DFT results

RPBE predicts that F4MgSr (P21) has a lattice constant a of 8.064 Å, a lattice constant b of 5.731 Å, a lattice constant c of 8.014 Å and a cell angle β of 104.46 degrees.
Measurements on Fe2Ge3 (P-4c2) find a = 5.599, c = 8.953 Å (single crystal, 298 K, single-crystal X-ray diffraction). rVV10 gives Fe2Ge3 (P-4c2) a lattice constant a of 5.590 Å and a lattice constant c of 9.083 Å.